Calculated properties

crystal  space group  system  expt.  method  theoretical E_g [eV]
MgSe  P42/mnm  -  MgSe (zincblende, F-43m): band gap = 4.0 eV  HSE  3.63
MoSi2O7  Pnnm  -  -  r2SCAN+U  3.82
scheelite-type MoCaO4  -  -  band gap = 3.87 eV (powder, optical band gap)  HSE  5.07
RaSi2S5  Fd-3m  -  -  HSE  3.80
PbCd16Ge15As32  P-4  -  -  HSEsol  0.47
Cu10Mn2Sb4S13  I-42m  -  -  HSE  1.81
AuLa2Rb3S4  R-3m  -  -  r2SCANh  2.95
CsRbIn2Te4  I-4  -  -  HSE06+D3  1.84
Al2CaC2  P-3m1  -  -  HSE  1.59
Bi2Ba3O6  I4/mmm  -  -  HSE  1.09
Ag8SrBa3Si4S16  P-42m  -  -  DD-RSH-CAM with spin-orbit coupling  2.51
BeSi3As2  Cmc21  start: r²SCAN  -  GW (G₀W₀@r2SCAN)  1.55
Ti7Zr5O24  Pc  -  -  DD-r2SCANH with spin-orbit coupling  5.17
NbTaC  Pnma  -  -  r²SCAN  0.00
In31CuP31At  Cm  -  -  HSE  1.14
SiC  Aem2  -  SiC (α (hexagonal), P63mc): band gap = 3.0 eV  HSE  3.23
V3O7  P4/nmm  -  -  r²SCAN  0.00
AlBa3Te4Br  I4/mcm  -  -  HSE  2.68
BSe  R-3m  -  -  HSE06+D3  2.43
BaSiB2O6  R-3c  -  -  HSE  6.74
Sn2Mg2Ca2Li2Te7  R-3m  -  -  HSE  1.01
SrCa2Pb4S7  I4/mmm  -  -  HSE  1.45
In4Y2O9  P63cm  -  -  HSE  3.05
Ca2SF2  P-3m1  -  -  r²SCAN  4.04
Zn5S3F4  P21212  -  -  HSE  2.85
ZrThO4  P2/c  -  -  r2SCAN0  7.18
GeAs2Se4  P42/m  -  -  HSE  2.29
Be4CaBaN4  P4/nbm  start: r²SCAN  -  GW (G₀W₀@r2SCAN)  3.21
FeBiS3  Pcca  -  -  HSE  1.68
BAs3N  P1  -  -  HSE  1.66
ordered Mg0.5Zn0.5Se  P-4m2  -  -  HSE  2.89
BeAlF5  P4/n  -  -  r²SCAN  9.35